Within r2SCAN, Cd_Al (8-fold site) in CoNi2Cu3Al6 (Cmmm) (16.7% Cd) is found to have a DOS within ~0.4 eV of EF of 0.298 states/eV per atom, a spin polarization P close to the Fermi level of -2.59 %, a M_tot per cell of 0.487 Bohr magnetons and a highest spin magnetic moment among all atomic sites of 0.584 Bohr magnetons.

Within r2SCAN, S_P (next to 1 Al and 3 Ga) in Ga2AlBP4 (P3m1) (1 in 16) is found to have an a-axis length of 3.705 Å, a lattice parameter c of 12.28 Å, a ⟨d⟩ from the doped site to its 4 NNs of 2.399 Å and a volumetric strain based on volume per atom of 0.238 %.

The (010) surface of Cd3O2S (Cc) (11.3 Å film) was studied in r2SCAN+rVV10, where its electron affinity (EA) equals 5.21 eV.

CsAgRuBr6 (P312) was studied in PET-OMat-S (machine-learned potential), where its enthalpy of formation equals -0.77 eV atom⁻¹.

The (110) surface plane of La2AsSb (P4/mmm) (9.4 Å film) was studied in r2SCAN (remark: doubtful: the gap is so narrow that the bands may be crossed or inverted), where its calculated bandgap energy equals 0.06 eV.

Within PET-OMAD-S (machine-learned potential), Ga_Cd (next to 2 Se and 2 Te) in MgCd2SeTe2 (Imm2) (1 in 10) is found to have a substitutional energy of 0.50 eV.

Within PBEsol, Hf_Ca in CaAgCu4 (F-43m) (1 in 4) is found to have a substitutional energy of -0.19 eV.

Va_Ru^× in VRu2Zn (Fm-3m) (32-atom cell, from the pure elements) was studied in SevenNet-0 (machine-learned potential), where its formation energy equals 1.38 eV.

BaTa2Se5S (Cm) was studied in PBEsol (remark: doubtful: the cell and its end members may not have kept one structure), where its ΔH_mix relative to BaTa2S6 (C2/m) and BaTa2Se6 (C2/m) equals 6.286 meV per atom.

Mg5VO6 (C2/m) was studied in mBEEF, where its highest spin magnetic moment among all atomic sites equals 2.667 Bohr magnetons.

Within HSE06, the (10-11) surface of WB2 (R-3m) (12.3 Å film) is found to have a DOS within ~0.2 eV of EF of 0.236 states/eV per atom.

Within PBEsol, IrPd3Ge2Si2 (Pm) is found to have a DOS within ~0.4 eV of EF of 0.256 states/eV per atom.

Mn_Sc in Sc2IrNi3 (R-3m) (1 in 8) was studied in HISS, where its DOS within ~0.4 eV of EF equals 0.298 states/eV per atom, its spin polarization P close to the Fermi level equals 25.51 %, its M_tot per cell equals 15 Bohr magnetons and its highest spin magnetic moment among all atomic sites equals 4.507 Bohr magnetons.

CaLaIr4AsP3 (Imm2) was studied in PBEsol, where its enthalpy of formation equals -0.83 eV atom⁻¹.

The (110) surface plane of Sc3Ir2Cu (P4/mmm) (8.9 Å film) was studied in BEEF-vdW, where its DOS within ~0.2 eV of EF equals 0.681 states/eV per atom.

The (101) surface plane of Hf5RhSb2 (I4/mcm) (12.2 Å film) was studied in r2SCAN+D3(BJ), where its DOS within ~0.2 eV of EF equals 0.871 states/eV per atom.

Within PBEsol, Sn_In (site 5 of 5) in In7GaTe8 (C2) (1 in 14) is found to have a substitutional energy of 0.58 eV.

V_Rh^× (site 2 of 3) in Rh5Ni2 (I4/mmm) (35-atom cell, Rh-rich) was studied in PBEsol, where its formation energy equals 1.88 eV.

The (100) surface plane of MgNi2P2 (I4/mmm) (7.6 Å film) was studied in PBEsol, where its DOS within ~0.2 eV of EF equals 0.468 states/eV per atom.

Within PBEsol, v_Al^× (site 3 of 3) in GaAl3As2Sb2 (R3m) (32-atom cell) is found to have a calculated gap between the highest occupied and lowest unoccupied levels of 0.000 eV.

Within vdW-DF, Cl_B in YRh3B2 (P6/mmm) (1 in 12) is found to have a DOS within ~0.4 eV of EF of 0.379 states/eV per atom.

A thin (001)-oriented layer of CeSbTe (about 9 Å thick, with S for the outermost Te) was studied in HSE06, where its VBM depth below vacuum equals 4.92 eV.

Within HSE06, pyrite-type tin dioxide is found to have a calculated max. energy gap near EF of 2.675 eV and a calculated gap between the highest occupied and lowest unoccupied levels of 2.675 eV. Experimentally, SnO2 (P42/mnm) has an optical gap of 3.63 eV (powder, diffuse reflectance).

Within HSE06, the (110) surface plane of HfTiCu (P4/nmm) (8.6 Å film) is found to have a DOS within ~0.2 eV of EF of 0.805 states/eV per atom.